Simulation summary

Ta6CN5 (P2/m), at 6 GPa
functional: r2SCAN
D(E) averaged from about 0.4 eV below to about 0.4 eV above EF: 0.355 states/eV per atom

rock-salt CaS, +2.4% equibiaxial strain in (111)
functional: GW (G0W0@PBE)
calculated band-gap energy: 4.12 eV
experimental value: unstrained CaS (Fm-3m): band gap = 4.41 eV

Cu3Co (Cmmm)
functional: EAM (force field)
mean atomic volume: 11.6 Å3/atom

cubic SnSrO3 (Pm-3m)
functional: PBE
mean atomic volume: 13.8 Å3/atom
experimental value: SnSrO3 (Pnma): volume = 13.07 Å³/atom (diffraction)

Ru2CaSrO6 (I-42m), +1.2% equibiaxial strain in (001)
functional: MACE-MPA-0 (machine-learned potential)
E_strained − E_unstrained: 1.731 meV/atom
mean biaxial stress (tension positive): 1.880 GPa

D023 Al3Zr, P = 7.5 GPa
functional: SCAN
D(E) averaged from about 0.2 eV below to about 0.2 eV above EF: 0.247 states/eV per atom

RuTiSr2O6 (P4/mmm), -2.25% equibiaxial strain in (001)
functional: PBEsol
remark: doubtful
spin polarization P close to the Fermi level: 23.24 %
largest local spin magnetic moment μ_spin: 0.406 Bohr magnetons

MoW3 (Ama2)
functional: PBE
calculated band-gap energy: 0.00 eV

Sn3GeSe8 (P2/m)
functional: r2SCAN
remark: doubtful: it includes the strain energy of another functional's geometry
formation enthalpy: -0.34 eV per atom

SnHg4Se5 (I4/mmm)
functional: PET-OMat-S (machine-learned potential)
Voigt–Reuss–Hill shear modulus: 18.27 GPa
Young's modulus E in the Hill approximation: 48.94 GPa
C11: 76.03 GPa
C12: 39.96 GPa
C13: 39.12 GPa
C33: 69.12 GPa

Ti2Ga2SnGe (P4mm)
functional: r2SCAN+rVV10
D(E) averaged from about 0.2 eV below to about 0.2 eV above EF: 0.585 states/eV per atom

ZnCd5S6 (R3), -3% equibiaxial strain in (0001)
functional: Stillinger-Weber (force field)
mean atomic volume: 22.9 Å3/atom

Mg3ZnSi2O8 (Pmc21)
functional: SevenNet-l3i5 (machine-learned potential)
bulk modulus: 119 GPa

Cd2SeTe (P-4m2), +2% equibiaxial strain in (001)
functional: PBEsol
E_strained − E_unstrained: 2.914 meV/atom
mean biaxial stress (tension positive): 0.797 GPa

hexagonal BN, [11-20] axis strained uniaxially by -1%
functional: LDA
calculated direct band gap: 3.428 eV
experimental value: BN (hexagonal (layered), P63/mmc): smallest direct gap = 6.42 eV (film, 300 K, photocurrent excitation spectroscopy)

SnGeSi2O8 (Immm), P = 3 GPa
functional: PBEsol
CBM effective mass: 0.31 mₑ

FeCo2Ni (Pmm2)
functional: PET-OMat-S (machine-learned potential)
bulk modulus: 175 GPa

BaCuF4 (Cmc21)
functional: PBEsol
mean atomic volume: 14.1 Å3/atom
experimental value: volume = 14.46 Å³/atom (diffraction)

GeSc2Te4 (R3m)
functional: rev-vdW-DF2
D(E) averaged from about 0.2 eV below to about 0.2 eV above EF: 0.218 states/eV per atom

ScGa5N6 (P3m1), in the Ga5AlN6 lattice
functional: r2SCAN0
calculated band-gap energy: 4.44 eV

VSe (P6_3/mmc), in the VS lattice
functional: WC
D(E) averaged from about 0.2 eV below to about 0.2 eV above EF: 0.699 states/eV per atom
mean Fermi velocity ⟨vF⟩: 3.649 10⁵ m/s

ZnPbS2 (Cm), +1.5% equibiaxial strain in (010), other strain components zero
functional: PBE0@PBE
calculated band-gap energy: 2.28 eV

cubic CsPbBr3 (Pm-3m), +0.75% shear strain between [001] and [110]
functional: PBE
calculated band-gap energy: 1.78 eV

PbGeAs2 (R3m)
functional: PBE+D3(BJ)
density of states at the Fermi level: 0.156 states/eV per atom
mean Fermi velocity ⟨vF⟩: 3.728 10⁵ m/s